## SrMgZnIn$_2$ (I-4m2)
WC results
theoretical band-gap energy: 0.00 eV

## Pb2CdS2Se (Cm)
mBEEF results
remark: doubtful
conduction-band effective mass: 0.30 m₀

## Mg$_2$Pt$_4$Pd$_2$B (I4/mmm)
PET-OMAD-S (machine-learned potential) results
bulk modulus: 170 GPa

## PdAg$_4$Sn (C2/m)
DFT-HSE06 results
lowest zone-center optical phonon frequency (negative if imaginary): 68.69 cm⁻¹

## Mg$_2$NiZn$_3$ (R-3m)
DFT-PBEsol results
C$_{33}$: 204.0 GPa
C$_{44}$: 69.00 GPa
Poisson's ratio (Voigt–Reuss–Hill average): 0.226
v$_L$ (polycrystal): 5.566 km/s
polycrystalline transverse sound velocity: 3.312 km/s
Debye temperature from elastic wave velocities: 444.7 K

## Tl$_2$SnZn$_2$Te$_4$ (C2/m)
DFT-PBEsol results
G$_{Hill}$: 13.12 GPa
Hill-averaged Young's modulus: 34.03 GPa
Poisson's ratio (Voigt–Reuss–Hill average): 0.297
v$_L$ (polycrystal): 2.521 km/s
polycrystalline transverse sound velocity: 1.355 km/s

## ordered InAs$_{0.25}$Sb$_{0.75}$ (P3m1)
SevenNet-0 (machine-learned potential) results
remark: without LO-TO splitting
highest-frequency Γ mode without LO–TO splitting: 183 cm⁻¹

## famatinite (Cu$_3$SbS$_4$), uniaxial strain ∥ [100]: +1%
SevenNet-l3i5 (machine-learned potential) results
mean atomic volume: 19.8 Å³/atom
expt.: unstrained Cu3SbS4 (I-42m): volume = 19.55 Å³/atom (diffraction)

## 2H-GaCuO2 (P63/mmc)
DFT-PBEsol results
ΔE$_f$: -1.41 eV per atom

## MgWO$_4$ (C2/c)
r2SCAN+rVV10 results
conduction-band effective mass: 2.11 m₀

## Hf$_8$Fe$_3$Ni (P422)
DFT-r2SCAN results
bulk modulus: 141 GPa

## Ru$_2$Si (Fm-3m), at 8 gigapascals
DFT-HSE06 results
remark: without LO-TO splitting
highest-frequency Γ mode without LO–TO splitting: 425 cm⁻¹

## Ca$_2$PH (P-3m1)
PET-MAD-S 1.6 (machine-learned potential) results
lowest zone-center optical phonon frequency (negative if imaginary): -299.6 cm⁻¹

## Ba$_2$MgMoO$_6$ (Fm-3m)
DFT-PBEsol results
G$_{Hill}$: 81.53 GPa
Hill-averaged Young's modulus: 203.7 GPa
C$_{11}$: 224.9 GPa
C$_{12}$: 90.44 GPa
C$_{44}$: 92.75 GPa

## AgPtSb (F-43m)
PET-MAD-S 1.6 (machine-learned potential) results
remark: without LO-TO splitting
highest-frequency Γ mode without LO–TO splitting: 151 cm⁻¹

## Si$_2$N$_2$O (Cmc2$_1$), +1.12% [001]/[100] shear strain
DFT-PBEsol results
theoretical minimum vertical band gap: 4.938 eV

## YHfN (P-6m2)
SevenNet-l3i5 (machine-learned potential) results
remark: without LO-TO splitting
highest-frequency Γ mode without LO–TO splitting: 300 cm⁻¹

## TiO (P-6m2)
DFT-PBEsol results
mean atomic volume: 9.4 Å³/atom
expt.: TiO (Fm-3m): volume = 9.11 Å³/atom (diffraction)

## TiVP (P-62m)
HISS results
theoretical band-gap energy: 0.00 eV

## Pb$_3$Ta$_2$O$_8$ (R-3m), at the lattice parameters of Ba$_3$Ta$_2$O$_8$
DFT-r2SCAN results
theoretical minimum vertical band gap: 3.648 eV

## ordered In$_{0.5}$Al$_{0.5}$P$_{0.5}$As$_{0.5}$ (Pmm2), under biaxial strain of +3% in the (001) plane, other dimensions fixed
PET-OMAD-S (machine-learned potential) results
strain energy: 18.74 meV atom⁻¹
average in-plane stress (σ$_{xx}$ + σ$_{yy}$)/2 (tensile > 0): 3.923 GPa

## AsH (Ama2)
PET-OMat-S+D3(BJ) (machine-learned potential) results
remark: doubtful: it relaxed to a cell whose proportions differ from the given one's by over 8%
lowest zone-center optical phonon frequency (negative if imaginary): 65.25 cm⁻¹

## HfTi$_2$V$_6$Mn$_3$ (Immm)
DFT-r2SCAN results
mean atomic volume: 13.6 Å³/atom

## ordered CsCuTe$_{0.75}$Se$_{0.25}$ (Cm), uniaxial strain ∥ [100]: -4.5%
DFT-PBEsol results
remark: without LO-TO splitting
highest-frequency Γ mode without LO–TO splitting: 310 cm⁻¹